DFT results

Ru6Co6CuNi3 (No. 42) by SevenNet-l3i5 (machine-learned potential) → V/N 12.0 A^3/atom
NbMoAuAl5 (Pmm2) by HSE06 → density of states N(E) averaged over approximately EF ± 0.2 eV 0.254 states/eV per atom
AuSn (No. 71) by PBEsol → ρ 11.66 g/cm3, average nearest-neighbor distance ⟨dNN⟩ 2.826 angstrom, lattice parameter along the a axis 3.803 angstrom, length of lattice vector b 4.182 angstrom, length of lattice vector c 5.653 angstrom, average Au-site bond length (13 nearest neighbors) 3.427 angstrom [expt.: AuSn (δ, NiAs type, P63/mmc): density = 11.74 g/cm³]
KLaO2 (P63/mmc), at 10 GPa by WC → theoretical lowest direct band-gap energy E_dir 3.677 eV
Ru2Co2Ni (No. 107) by PBEsol → transverse elastic wave velocity in the polycrystal 3.729 km s⁻¹, θD from elastic constants 545.9 K
C8H7NO2 (No. 4), under 1 GPa by r²SCAN+D3(BJ) → length of lattice vector b 6.989 angstrom, length of lattice vector c 12.13 angstrom, ρ 1.597 g/cm3, average nearest-neighbor distance ⟨dNN⟩ 1.129 angstrom, shortest center-to-vertex distance in the O coordination polyhedron 1.226 angstrom, distance from oxygen to the furthest atom in its first coordination sphere 1.227 angstrom
Zr2TiPd2Si3 (No. 36) by MACE-MPA-0 (machine-learned potential) → formation energy per atom -0.89 eV per atom
Hf4MoWPb2 (No. 123), biaxially strained by +3% in the (100) plane, cell otherwise fixed by MACE-MPA-0 (machine-learned potential) → E_strain 24.59 meV/atom, half-trace of the in-plane stress tensor (compression negative) 5.672 GPa
La3RuSi (Pm-3m) by vdW-DF-cx → formation energy per atom -0.12 eV per atom
In2CoNiBi2 (No. 160) by BEEF-vdW → formation energy per atom 0.09 eV per atom
Au3Li7 (C2/m) by HISS → V/N 15.7 A^3/atom
Cu3AsSe4 (P-43m), -2% uniaxial strain along [001] by PBEsol → V/N 21.1 A^3/atom
SnSi8C (No. 160) by LDA → V/N 18.7 A^3/atom
Ti5Ge3O (No. 193) by LDA → density of states N(E) averaged over approximately EF ± 0.4 eV 0.594 states/eV per atom
AuAs3O8 (No. 12) by PBEsol → V/N 14.6 A^3/atom
LiSc2BiO6 (No. 146), (0001) biaxial strain, ε = -1.5% by AM05 → hole conductivity effective mass (directional harmonic mean) 1.865 mₑ
MgHg2Zn2Se5 (R3m), on the lattice of CdHg2Zn2Se5 by r²SCAN → isotropic shear modulus μ (Hill approximation) 18.74 GPa, VRH Young's modulus 49.93 GPa, elastic tensor component C11 73.92 GPa, elastic tensor component C12 37.19 GPa, elastic tensor component C13 33.15 GPa
CdHgS2 (No. 33), (001) biaxial strain, ε = +1.5% by mTASK → hole conductivity effective mass (directional harmonic mean) 0.359 mₑ
Zr3TiS8 (No. 215) by HSE06 → V/N 19.9 A^3/atom
ZrMnZn3Hg (No. 160), +2.4% uniaxial deformation along [0001], cell otherwise fixed by HSE06 → net magnetization 0.41 μB per atom
InWN3 (No. 26) by r²SCANh → theoretical VBM–CBM gap 1.70 eV
Zn6Hg2S6TeSe (No. 44) by r²SCAN → effective mass of electrons 0.13 mₑ
lanthanum scandium oxide (LaScO3) (No. 156) by GW (G₀W₀@PBE) → theoretical VBM–CBM gap 5.40 eV [expt.: LaScO3 (Pnma): band gap = 6.0 eV (onset of optical conductivity)]
BaOsGeO6 (No. 149) by r²SCAN (remark: doubtful: the gap is so narrow that the bands may be inverted) → hole conductivity effective mass (directional harmonic mean) 1.594 mₑ